Calculated properties

r²SCAN+D3(BJ) run on TaSn2Pt2S10 [C2/m] finished: average S-site bond length (3 nearest neighbors) = 2.481 angstrom
HSE06+D3(BJ) run on PtTaS2Se2 [C2/m] finished: DOS near EF (about ±0.2 eV) = 0.333 states/eV per atom
r²SCAN+SOC run on V5W3Pd4 [I4mm], I4mm order with 50% unlike pairs finished: calculated band gap = 0.00 eV
HISS run on In6BSb7 [R3] finished: calculated band gap = 0.91 eV
DFT-PBEsol run on 21H-SiC, +3% biaxial strain in the (0001) plane finished: calculated band gap = 1.33 eV; vs expt.: unstrained SiC (4H, P63mc): band gap 3.26 eV (below 5 K)
GAM run on MgBe2Zn2S5 [R3m], -2% biaxial strain in the (10-10) plane finished: mean atomic volume = 18.3 A^3/atom
rev-vdW-DF2 run on ZrP2O6H2 [P-3m1], on the lattice of ZrP2O6F2 finished: polycrystalline shear modulus in the Voigt-Reuss-Hill approximation = 18.62 GPa, polycrystalline Young's modulus (Hill) = 45.11 GPa, stiffness matrix element C11 = 145.5 GPa, stiffness matrix element C12 = 48.08 GPa, stiffness matrix element C13 = 5.05 GPa
TPSS run on V2RhPt [Cmmm] (remark: doubtful: it includes the strain energy of another functional's geometry) finished: ΔEf = -0.47 eV per atom
DFT-PBEsol run on Cd5SSeTe3 [R3m], +1.5% biaxial strain in the (0001) plane finished: mean atomic volume = 31.5 A^3/atom
DFT-PBEsol run on BaPdZn3 [Pm-3m], at 4 GPa finished: mean atomic volume = 21.6 A^3/atom
rMS-RPBEl run on Ag2LiSbSe4 [I-42m] (remark: doubtful: the gap is so narrow that the bands may be inverted) finished: conduction-band effective mass = 0.09 m0
Stillinger-Weber (force field) run on Cd2Hg2ZnSe5 [I-4m2], +1% uniaxial strain along [001] finished: mean atomic volume = 26.9 A^3/atom
HSE06+D3(BJ) run on PbH3BrClF [Pnma], at 1 GPa finished: conduction-band effective mass = 1.01 m0
PET-OMat-S (machine-learned potential) run on PbCd2SSe2 [Imm2] finished: ΔEf = -0.52 eV per atom
MACE-MPA-0 (machine-learned potential) run on ThBi [Imma] finished: mean atomic volume = 30.3 A^3/atom
MACE-MPA-0 (machine-learned potential) run on HfOs4Zn2Ge [P4/mmm] finished: lowest optical-branch frequency at the BZ center (negative for an imaginary mode) = 63.31 cm⁻¹
r²SCAN+SOC run on La2AsSe [C2/c] (remark: doubtful: it includes the strain energy of another functional's geometry) finished: ΔEf = -2.11 eV per atom
MGGAC run on CrPt4 [P-1] finished: net spin moment = 0.00 μ_B/atom
DFT-HSE06 run on V2AgO6 [P-1], at 8 GPa (remark: doubtful: the run may have ended in a false, metastable or unconverged electronic or spin state) finished: calculated band gap = 0.00 eV
DFT-PBEsol run on NbMoSe4 [P-3m1] finished: DOS near EF (about ±0.4 eV) = 0.402 states/eV per atom
r²SCAN+rVV10 run on Mo4TiSTe9 [Cm] finished: ΔEf = -0.43 eV per atom
DFT-HSE06 run on Rb2CuAgHfTe4 [C222], at 4 GPa finished: lattice parameter a = 6.237 angstrom, unit-cell parameter b = 14.15 angstrom, cell length c = 6.070 angstrom, ρ = 6.394 g/cc, average nearest-neighbor distance = 2.849 angstrom, shortest Te nearest-neighbour distance = 2.602 angstrom
rSCAN run on ordered GaTe0.5S0.5 [P4/mmm] finished: DOS near EF (about ±0.2 eV) = 0.326 states/eV per atom, mean Fermi speed = 9.313 10⁵ m/s
DFT-PBEsol run on Ge3Nb3N4O6 [Amm2] finished: mean atomic volume = 11.7 A^3/atom
rev-vdW-DF2 run on Zr3SSe3Te2 [Cm] finished: ΔEf = -1.26 eV per atom
MACE-MPA-0 (machine-learned potential) run on Ti2NbPt [Ama2] finished: mean atomic volume = 16.5 A^3/atom
r²SCAN+rVV10 run on Sc4Pd3In [R-3m] finished: mean atomic volume = 18.8 A^3/atom
DFT-PBEsol run on Mo4AuGeC2 [P-6m2] finished: bulk modulus K = 234 GPa
DFT-PBEsol run on NaFeP [P4/nmm], at 4.5 GPa finished: calculated band gap = 0.00 eV
DFT-HSE06 run on CsRbCu2H4 [F-43m] finished: ΔEf = -0.11 eV per atom
TM run on KCN [R3m], at 10 GPa finished: conduction-band effective mass = 0.71 m0
DFT-PBEsol run on Sc2O3 [P63/mmc] finished: mean atomic volume = 12.1 A^3/atom; vs expt.: Sc2O3 (Ia-3): volume 11.96 Å³/atom (diffraction)